{"formula": "RhFeBaP2", "sg": "#119", "case": "-0.5% uniaxial deformation along [001]", "xc": "HSE06", "cell volume per atom [Å^3/atom]": 18.5}
{"formula": "Ga3N2As", "sg": "#186", "xc": "LDA", "cell volume per atom [Å^3/atom]": 14.3}
{"formula": "Ga3NP2", "sg": "I-4m2", "case": "-3% uniaxial strain along [001]", "xc": "r2SCAN", "cell volume per atom [Å^3/atom]": 16.8}
{"formula": "WNb2", "sg": "#139", "xc": "PET-OMat-S (machine-learned potential)", "cell volume per atom [Å^3/atom]": 17.5}
{"formula": "Fr6H2BrCl3", "sg": "#8", "case": "biaxially strained by +3% in the (100) plane", "xc": "PBEsol", "cell volume per atom [Å^3/atom]": 42.1}
{"formula": "AgAuSe", "sg": "P21/m", "xc": "r2SCAN", "cell volume per atom [Å^3/atom]": 24.9}
{"formula": "Ti3S3Se2Te", "sg": "R3", "case": "at 0.5 GPa", "xc": "r2SCAN+D3(BJ)", "cell volume per atom [Å^3/atom]": 21.2}
{"formula": "VTa5C3", "sg": "#156", "xc": "r2SCAN", "cell volume per atom [Å^3/atom]": 13.3}
{"formula": "GaZnAl4", "sg": "#123", "xc": "TM", "cell volume per atom [Å^3/atom]": 15.5}
{"formula": "AlZr2", "sg": "#189", "xc": "HSE06", "cell volume per atom [Å^3/atom]": 21.1}
{"formula": "RuNi3Si8", "sg": "Pm-3m", "xc": "PBEsol", "cell volume per atom [Å^3/atom]": 13.4}
{"formula": "Ni5Fe", "sg": "#123", "xc": "HSEsol", "cell volume per atom [Å^3/atom]": 10.7}
{"formula": "Ni4Pt3PdGe2Si2", "sg": "#107", "xc": "MACE-MPA-0 (machine-learned potential)", "cell volume per atom [Å^3/atom]": 13.4}
{"formula": "Ni2PtPd", "sg": "P4/mmm", "xc": "SOGGA", "cell volume per atom [Å^3/atom]": 12.6}
{"formula": "Al2Ga2N3As", "sg": "#35", "xc": "r2SCAN", "cell volume per atom [Å^3/atom]": 13.4}
{"formula": "ScY3Mg2", "sg": "#123", "case": "-1.5% uniaxial deformation along [100]", "xc": "r2SCAN", "cell volume per atom [Å^3/atom]": 28.2}
{"formula": "BaAuNaTeSe", "sg": "#3", "xc": "MACE-MPA-0 (machine-learned potential)", "cell volume per atom [Å^3/atom]": 34.0}
{"formula": "Ba2BiTaO6", "sg": "R-3", "case": "+2% biaxial strain in the (10-10) plane", "xc": "PET-OMat-S (machine-learned potential)", "cell volume per atom [Å^3/atom]": 16.5}
{"formula": "Nb8AsP7", "sg": "Cmm2", "case": "+1.6% biaxial strain in the (010) plane", "xc": "HSE12s", "cell volume per atom [Å^3/atom]": 16.1}
{"formula": "InCu2", "sg": "#63", "case": "biaxially strained by +0.5% in the (001) plane", "xc": "PBEsol", "cell volume per atom [Å^3/atom]": 14.8}
{"formula": "Be4Te3Se", "sg": "#38", "case": "biaxially strained by +2% in the (010) plane", "xc": "PBEsol", "cell volume per atom [Å^3/atom]": 22.2}
{"formula": "SrHfV2O8", "sg": "C2/m", "xc": "HSE12s+SOC", "cell volume per atom [Å^3/atom]": 15.3}
{"formula": "Sc5Y3O4", "sg": "#5", "xc": "SevenNet-0 (machine-learned potential)", "cell volume per atom [Å^3/atom]": 17.8}
{"formula": "Pb2NiN2", "sg": "Fmmm", "xc": "HSE06", "cell volume per atom [Å^3/atom]": 18.1}
{"formula": "Al2NiCu2Zr3Mg", "sg": "#38", "xc": "PET-OMat-S (machine-learned potential)", "cell volume per atom [Å^3/atom]": 16.9}
{"formula": "TiZn2Ga", "sg": "P4/mmm", "xc": "r2SCAN", "cell volume per atom [Å^3/atom]": 14.6}
{"formula": "3R-ZrCl2", "xc": "rev-vdW-DF2", "cell volume per atom [Å^3/atom]": 21.1, "experiment": "volume = 21.33 Å³/atom (diffraction)"}
{"formula": "Mn8N", "sg": "#225", "xc": "r2SCAN", "cell volume per atom [Å^3/atom]": 13.7}
{"formula": "CrZnSn2O6", "sg": "R3", "xc": "r2SCAN", "cell volume per atom [Å^3/atom]": 11.6}
{"formula": "CaBr2", "sg": "#225", "xc": "r2SCAN", "cell volume per atom [Å^3/atom]": 30.3, "experiment": "CaBr2 (Pnnm): volume = 32.74 Å³/atom (diffraction)"}
{"formula": "GaPbIO6", "sg": "P312", "xc": "PBEsol", "cell volume per atom [Å^3/atom]": 13.9}
{"formula": "SnIn3La2", "sg": "#8", "xc": "r2SCAN", "cell volume per atom [Å^3/atom]": 28.5}